Simulation summary

In the lab, unstrained Fe3Ge (Pm-3m) shows an ordered moment of 2.2 μB (for Fe, magnetization and Mossbauer spectroscopy). Calculations on iron germanide (Fe3Ge) (#225) ((110) in-plane biaxial strain of +2%) with DFT-LDA yield a density of electronic states g(E) within roughly 0.2 eV on either side of the Fermi level of 0.810 states/eV per atom, a mean Fermi velocity ⟨v_F⟩ of 2.745 10⁵ m/s, a near-E_F spin polarization of -23.54 % and a highest spin magnetic moment among all atomic sites of 2.550 μB.

Calculations on zinc metagermanate (#11) with HSE06+BSE yield a refractive index at 589 nm including excitonic effects of 1.887.

With DFT (PBEsol), we obtain for lanthanum nickel antimonide (LaNiSb) (#194) a density of electronic states g(E) within roughly 0.4 eV on either side of the Fermi level of 0.591 states/eV per atom.

With HSE06+D3(BJ), we obtain for C3Br3N3 (C2/c) a bulk modulus B_0 of 12 GPa.

Calculations on layered perovskite strontium pyroniobate (#36) (-1% [100] uniaxial strain) with DFT (r2SCAN) (remark: doubtful) yield an orientationally averaged effective hole mass (harmonic average) of 2.014 m_0.

Calculations on the Ni-Cu compound Ni7Cu2 (#12) with MACE-MPA-0 (machine-learned potential) (remark: without LO-TO splitting) yield a top zone-centre optical mode of 247 1/cm.

Calculations on BaCuO6I (#162) with DFT (PBEsol) yield a relative energy vs. P312 ordering of 326.7 meV/atom.

Calculations on cristobalite silica (#92) with DFT (r2SCAN) yield a total energy with respect to the P6222 structure of -2.04 meV/atom.

Calculations on Li2PbGeSe4 (#121) with AM05 yield a formation energy of -0.71 eV atom⁻¹.

With MS-PBEl, we obtain for TiAgAl3 (P3m1) a reflectivity R(λ = 589 nm) of 43.05 %, a real part of the complex refractive index at 589 nm of 2.964, an extinction coefficient at 589 nm of 2.260, a real part of the complex refractive index at 193 nm of 0.802 and an extinction coefficient at 193 nm of 2.233.

Calculations on cesium cadmium arsenide (Cs4CdAs2) (#166) with DFT (PBEsol) yield a m_e* of 0.27 m_0.

With QSGW, we obtain for Cs2LiNF6 (Fm-3m) (at 9 GPa) a calculated E_g^dir of 6.277 eV.